Computed values

Ti3AlN in Pm-3m (+3% uniaxial strain along [110], other dimensions held) was studied in HSE06, where its theoretical E_g equals 0.00 eV.
Within HSE06@PBE, BiSbSeTe₂ in No. 8 ((001) plane strained biaxially by +3%) is found to have a theoretical E_g of 0.63 eV.
Within r2SCAN+rVV10, 2H-MoTe2 in P63/mmc (remark: without LO-TO splitting) is found to have a top zone-centre optical mode of 292 cm-1. Experiment gives it a highest zone-centre phonon of 290 cm⁻¹ (micro-Raman).
Within PW91, zinc-blende OZn is found to have a G_VRH of 41.43 GPa, an E_VRH of 112.2 GPa and a relative energy vs. the wurtzite polymorph of 6.85 meV per atom. In the lab, OZn (P63mc) shows a shear modulus of 45.6 GPa (polycrystal, 298 K, density 5700 kg/m3, read from graph) and a Young's modulus of 127 GPa (ceramic, 298 K, extrapolated to zero porosity).
Within PBE, Zr3TiO8 in I-42m is found to have a cell volume per atom of 11.3 Å3/atom.
Fe₅NiRh₄ in No. 83 was studied in MACE-MPA-0 (machine-learned potential) (remark: without LO-TO splitting), where its top zone-centre optical mode equals 234 cm-1.
Within PBEsol, ordered YGa₀.₅In₀.₅N₂ in No. 160 is found to have a lowest optical phonon frequency at Γ (imaginary shown as negative) of 29.98 cm-1.
Within PBEsol, AlAs₂FeO₆ in No. 160 is found to have a maximum site-projected spin moment of 3.974 μB.
beta-Sn in I41/amd was studied in LDA, where its DOS within ~0.2 eV of E_F equals 0.454 states/eV per atom and its average Fermi velocity equals 13.12 10⁵ m/s.
MoO₁₂Te₃ in No. 75 (at the lattice parameters of W₃MoO₁₂) was studied in r²SCAN, where its theoretical smallest direct gap equals 0.526 eV.
Within PBEsol, ordered In₀.₂₅Ga₀.₂₅Al₀.₅As₀.₂₅P₀.₅Sb₀.₂₅ in No. 6 is found to have an a of 7.080 Å, a b-axis length of 4.090 Å, a c of 13.59 Å, a crystal density of 4.260 g/cm³, a ⟨d_NN⟩ of 2.442 Å and an angle β between the conventional lattice vectors a and c of 100.0 °.
Within PBEsol, C₂NbW in No. 25 (at the lattice parameters of WVC₂) is found to have a ⟨d_NN⟩ of 2.129 Å and a ⟨d_NN⟩ (Nb site, 6-fold coordination) of 2.168 Å.
AgTi₂ in No. 139 (ε_[110] = +3%, uniaxial) was studied in PET-OMat-S (machine-learned potential) (remark: without LO-TO splitting), where its top zone-centre optical mode equals 284 cm-1.
Fe₂O₆PbSr in No. 123 (pressure: 2 GPa) was studied in LDA, where its magnetic moment per atom equals 0.64 μ_B/atom.
Within PBE, CsF₆RbSn in No. 156 is found to have a formation energy of -2.75 eV per atom.
Within PBEsol, LaLi2In in Fm-3m (at 0.5 GPa) (remark: without LO-TO splitting) is found to have a top zone-centre optical mode of 323 cm-1.